Simulation summary

formula	symmetry	case	measured	theory	result
CuBi3O6	P2/m, #10	(110) slab, 6.3 Å thick film	-	HSEsol	electron affinity 4.0 eV
Bi2Si3O9	P63/m	Mn substituting for Si, 1 in 6	-	r²SCAN+rVV10	net spin moment of the cell 3 μB; largest spin moment on one atom 2.230 μB
scheelite-type YVO4	-	O_i^0, 24-site supercell	undoped YVO4 (zircon, I41/amd): band gap = 3.8 eV (single crystal, optical absorption and reflectance)	HSE	calculated widest gap near the Fermi level 4.019 eV; calculated gap between filled and empty levels 4.019 eV
NiCoRuSi2	Pmma, #51	-	-	r²SCAN	volume 12 Å³ per atom